Ga₂AlNAs₂(100) surface [Imm2], 7.4 Å thick film by PBEsol → ⟨d_NN⟩ 2.164 Å, distance between the top and bottom atomic planes of the slab 6.340 Å, minimum distance between any two atoms 1.851 Å
indium gallium sulfide (InGaS₂) [R3m], 2D slab, 1 layer thick by HSE06@PBE (remark: doubtful) → conduction band minimum below the vacuum level 3.9 eV
hafnium zirconium oxide (HfZrO₄) [P2₁/c], (001) slab, 8.0 Å thick film by PBEsol → ionization potential 6.4 eV
PdNiSi2 [Pmn21], (010) surface, 16.0 Å film by SevenNet-0 (machine-learned potential) → specific surface energy 1.1 J/m^2
sodium silver oxide (Na₃AgO) [Pm3̄m] by BLYP+D3(BJ) → volume per atom 18 Å³/atom
CoNiGeSi [Pmc21], (010) surface, 5.7 Å film by LDA → E_vac − E_F 4.7 eV
SnSi₂CGe₂ [P1], substitutional phosphorus impurity at the carbon site (3-fold site), substituted fraction x = 1/6 by r²SCAN → a 3.851 Å, unit-cell parameter b 7.638 Å, unit cell dimension c 8.497 Å, average bond length at the dopant site (3 nearest neighbors) 2.448 Å, volumetric strain based on volume per atom 2.817 %
indium telluride (In₃Te₄) [Fd3̄m], neutral indium vacancy (4-fold site), 28-atom host supercell, In-rich regime by PBEsol → formation energy E_f 0.1 eV
SiO₂(010) surface [Pna2₁], 14.2 Å thick film by PBE → conduction band minimum below the vacuum level 4.4 eV; vs experiment: SiO2 (amorphous): electron affinity 0.9 eV (298 K)
zincblende AlP(110) surface, 17.4 Å thick film by PBEsol → conduction band minimum below the vacuum level 4.7 eV
yttrium aluminum nitride (YAl₃N₄) [Cmmm] by MACE-MPA-0 (machine-learned potential) → bulk modulus K 219 GPa
C54 TiSi₂ [Fddd], neutral nitrogen interstitial, Si-rich chemical potentials, 36 atoms per supercell, biaxial ε_∥ = +2.4% in (001) by r²SCAN (remark: doubtful: it includes the strain energy of another functional's geometry) → formation energy E_f 0.4 eV
Ga₂Al₃P₄As(112̄0) surface [R3m], 5.9 Å thick film by PBE → specific surface energy 0.8 J/m^2
Zr₂PdZn intermetallic [P4/mmm] by PET-OMat-S (machine-learned potential) → E_f -0.4 eV atom⁻¹
Ag₂NiSn intermetallic [Pmn2₁] by PET-OMat-S (machine-learned potential) → E_f 0.0 eV atom⁻¹
SiGe₅N₈ [R3̄m] by PBE → theoretical density 6.008 g/cm³, ⟨d_NN⟩ 1.926 Å, a 5.819 Å, unit cell dimension c 14.23 Å, mean bond length at the Si site for 4-fold coordination 1.934 Å, mean bond length at the Ge site for 4-fold coordination 1.963 Å
lanthanum titanium oxide (La₃TiO₆) [P6̄2m] by r²SCAN → net magnetization 0.1 μ_B/atom
lanthanum yttrium oxide (LaYO₃) [P3m1], neutral yttrium vacancy, periodic cell with 30 atoms by PBEsol → net μ_spin per cell 3 μ_B, maximum site-projected spin moment 0.448 μ_B
tantalum vanadium carbide (Ta₂VC₃) [Immm], (010) slab, 6.5 Å thick film by PBEsol → specific surface energy 1.7 J/m^2
NbAu intermetallic [Pm3̄m] by PBE → calculated E_gap 0.0 eV
Ge₃Si₃N₈ [P6̄], neutral antisite silicon on the germanium sublattice, periodic cell with 28 atoms by HSE06@PBE → calculated largest energy gap near the Fermi level 4.850 eV, calculated energy gap between occupied and unoccupied states 4.850 eV
rubidium manganese chloride (Rb₃Mn₂Cl₇) [I4/mmm] by r²SCAN → maximum site-projected spin moment 4.550 μ_B; vs experiment: ordered moment 4.3 μB (Sr3Ti2O7 type, for Mn, along c, precipitated from solution, neutron diffraction)
nickel silicide (NiSi) [Pmmn] by PBEsol → volume per atom 11 Å³/atom; vs experiment: NiSi (Pnma): volume 12.15 Å³/atom (diffraction)
4H-SiC [P6₃mc], substitutional nitrogen impurity at the carbon site (site 1 of 2), -1.5% equibiaxial strain parallel to (0001), N doping level 25% by PBE → a 3.047 Å, unit cell dimension c 10.11 Å, average bond length at the dopant site (4 nearest neighbors) 1.895 Å, volumetric strain based on volume per atom -0.771 %
SnSSe [C2/m], 2D slab, 1 layer thick by HSE06 → calculated E_gap 1.7 eV; vs experiment: SnSSe (alloy, P-3m1): band gap 1.59 eV (nanostructure, diffuse reflectance)
Nb₄C₃N [P6̄m2], substitutional tungsten impurity at the niobium site (next to 6 C), 25% W-doped by PBE → mean density of states in a window of roughly ±0.4 eV centred on E_F 0.533 states/eV per atom
TiSi [Cmmm], (100) surface, 10.9 Å film by PBE → mean density of states in a window of roughly ±0.2 eV centred on E_F 0.678 states/eV per atom
SnGeO₄(100) surface [P4̄2₁m], 4.7 Å thick film by PBE → ⟨d_NN⟩ 1.826 Å, distance between the top and bottom atomic planes of the slab 4.500 Å, minimum distance between any two atoms 1.769 Å
Hf3Zr2N5 [R-3m], neutral Hf vacancy (site 1 of 2), 30-atom cell by PBE → mean outward NN displacement Δr around the defect 0.102 Å, maximum host-atom displacement 0.109 Å
HfZrNbN3 [I4mm] by PET-OMat-S (machine-learned potential) → elastic stiffness coefficient c44 79.43 GPa, Poisson's ratio ν_H in the Hill approximation 0.295, speed of sound (longitudinal, polycrystalline) 6.672 km/s, shear sound speed (polycrystalline) 3.600 km/s, Debye temperature derived from elastic moduli 527.7 K
kyanite (Al₂SiO₅) [P1̄], neutral oxygen vacancy (site 3 of 10), periodic cell with 32 atoms by PBEsol → calculated largest energy gap near the Fermi level 4.031 eV, calculated energy gap between occupied and unoccupied states 4.031 eV; vs experiment: undoped Al2SiO5 (kyanite, P-1): band gap 9.4 eV (300 K, normal-incidence specular reflectance)
Ti2HgSn [Pmmm], (110) surface, 9.7 Å film by r²SCAN (remark: doubtful: it includes the strain energy of another functional's geometry) → specific surface energy 1.1 J/m^2